Computed values

Crystal, Symmetry, measured, Method, Volume [Å³ per atom]
In₂GaS₄, Fd-3m, -, r2SCAN, 22.2
Tl₃AsTe₃, P2₁3, -, r2SCAN+rVV10, 33.4
Na₆SrBi₂Mg₂HgO₁₂, P2, -, r2SCAN, 12.9
MnSnN2, Pna21, -, r2SCAN, 14.1
Y₂ZrN₃, C2/m, -, r2SCAN, 13.6
ThHg2, P63/mmc, volume 25.12 Å³/atom (diffraction), r2SCAN, 25.9
ScNb₃O₆, P6₃22, -, r2SCAN, 11.9
Ti5O8, Cm, -, r2SCAN, 10.8